MoSi2-type Au2Al, (001) plane strained biaxially by +1% by HSE12 (remark: without LO-TO splitting) → maximum zone-center phonon frequency (no LO-TO splitting) 184 cm⁻¹
InGa2P3 (space group Cmc21), -2.4% biaxial strain in the (100) plane by DFT-r2SCAN → min. optical phonon freq. at Γ (imag. as negative) 53.60 cm⁻¹, mean high-frequency relative permittivity 9.219, long-wavelength refractive index n∞ averaged over polarisation directions 3.036
YCu2Si2 (space group I4/mmm, no. 139) by DFT-PBEsol → second-order elastic constant C33 220.2 GPa, second-order elastic constant C44 94.54 GPa, ν (Hill average) 0.247, polycrystalline longitudinal elastic wave velocity vl 6.252 km s⁻¹, polycrystalline transverse sound velocity 3.626 km s⁻¹, elastic Debye temperature θD 482.6 K
zirconium orthogermanate (ZrGeO4) (space group Cmmm, no. 65), external pressure of 6 GPa by WC → calculated band gap Eg 1.47 eV
CsRbS (space group P6_3/mmc, no. 194) by DFT-PBEsol → mean high-frequency relative permittivity 4.202, long-wavelength refractive index n∞ averaged over polarisation directions 2.050, double refraction (ne − no) -0.056
vanadium(IV) sulfide (VS2) (space group R3m, no. 160) by HSE06+D3(BJ) (remark: without LO-TO splitting) → maximum zone-center phonon frequency (no LO-TO splitting) 484 cm⁻¹ [lab value: VS2 (P-3m1): highest zone-centre phonon = 390 cm⁻¹ (powder, 5 K, far-infrared absorption in a CsI pellet)]
tungsten triselenide (WSe3) (space group Im-3, no. 204), (001) plane strained biaxially by -2% by DFT-PBEsol → min. optical phonon freq. at Γ (imag. as negative) 91.14 cm⁻¹
SrCo2Ge2 (space group I4/mmm) by PBEsol+DMFT → largest paramagnetic-state d-shell local moment at long times 0.158 μB, maximum instantaneous local moment of a d shell 1.401 μB, quasiparticle mass renormalization 1.293
MoPtSe4 (space group P-6m2) by LDA (VWN) → N(E) within ~0.2 eV of EF 0.548 states/eV per atom
Ta8AlGaGe2 (space group P422, no. 89), +2.4% equibiaxial strain in (001), other strain components zero by DFT (LDA) → N(E) within ~0.4 eV of EF 0.644 states/eV per atom
BaSr2CaS4 (space group Cmmm, no. 65) by DFT (LDA) → ΔHf -2.29 eV atom⁻¹
zirconium trialuminide (ZrAl3) (space group R-3m, no. 166) by DFT-r2SCAN → N(E) within ~0.4 eV of EF 0.395 states/eV per atom, Voigt–Reuss–Hill shear modulus 78.15 GPa, Young's modulus E in the Hill approximation 190.1 GPa, second-order elastic constant C11 215.1 GPa, second-order elastic constant C12 54.67 GPa, second-order elastic constant C13 61.08 GPa [lab value: ZrAl3 (tetragonal, I4/mmm): Young's modulus = 196 GPa]
PdAlSn (space group F-43m, no. 216) by DFT-PBEsol → compression modulus 105 GPa
Hf2ZrTa3Ti6 (space group Cmmm), on the lattice of Hf2ZrTa3Mn6 by DFT-r2SCAN → N(E) within ~0.4 eV of EF 1.315 states/eV per atom
Y6InBiO2 (space group Fm-3m, no. 225), +1% uniaxial deformation along [110] by DFT-r2SCAN → min. optical phonon freq. at Γ (imag. as negative) 58.75 cm⁻¹
Rb4Li4TeSe3 (space group I4mm, no. 107) by DFT-HSE06 → mean atomic volume 28.2 Å³/atom
CuScS2 (space group I-42d), +1.12% shear strain between [001] and [110] by DFT-r2SCAN → static dielectric constant 10.3
CdPbBr6 (space group R-3, no. 148) by DD-r2SCANH → calculated min. direct gap 1.220 eV
SrCaHf2O6 (space group Pmc2_1, no. 26) by WC → calculated min. direct gap 4.413 eV
ZrTiAs2 (space group P-6m2, no. 187) by MS-PBEl → N(E) within ~0.2 eV of EF 0.372 states/eV per atom
AlTiSiN (space group P63mc) by DFT-PBEsol → N(E) within ~0.2 eV of EF 0.593 states/eV per atom
GaAlN2 (space group P4/mmm, no. 123), external pressure of 6 GPa by PET-OMat-S (machine-learned potential) → min. optical phonon freq. at Γ (imag. as negative) 226.8 cm⁻¹
La2AsTe (space group P4/mmm), on the lattice of La2AsSe by DFT (LDA) → N(E) within ~0.2 eV of EF 0.361 states/eV per atom, ⟨vF⟩ 7.167 10⁵ m/s
Sc3InN4 (space group Pmmm) by HSE12 → calculated min. direct gap 2.173 eV
MgPtCu2 (space group P4/mmm) by DFT-r2SCAN → N(E) within ~0.4 eV of EF 0.213 states/eV per atom, highest zone-center phonon frequency of the computed cell 322.6 cm⁻¹
Rb4AlGa3Si2Ge2 (space group Imm2, no. 44), +2.4% uniaxial deformation along [001] by r2SCAN50 (remark: doubtful: the k-mesh, or the interpolation on it, may be too coarse) → calculated band gap Eg 2.34 eV
SrCaRh2Sn2 (space group Imma) by HISS → N(E) within ~0.4 eV of EF 0.447 states/eV per atom, mixing energy relative to SrRhSn and CaRhSn in the P4/nmm structure 4.967 meV per atom
BaIrGe3 (space group Fmm2) by DFT-HSE06 → mean atomic volume 21.1 Å³/atom
Hg2SnSiAs4 (space group I-42m, no. 121) by TM → ΔHf 0.08 eV atom⁻¹
CoBiS (space group Pmn2_1, no. 31) by DFT-r2SCAN (remark: without LO-TO splitting) → maximum zone-center phonon frequency (no LO-TO splitting) 325 cm⁻¹
KTlSi (space group P-6m2, no. 187) by DFT-r2SCAN → N(E) within ~0.2 eV of EF 0.076 states/eV per atom
Mg4SeTe3 (space group Cmmm, no. 65) by PET-OMAD-S (machine-learned potential) (remark: without LO-TO splitting) → maximum zone-center phonon frequency (no LO-TO splitting) 292 cm⁻¹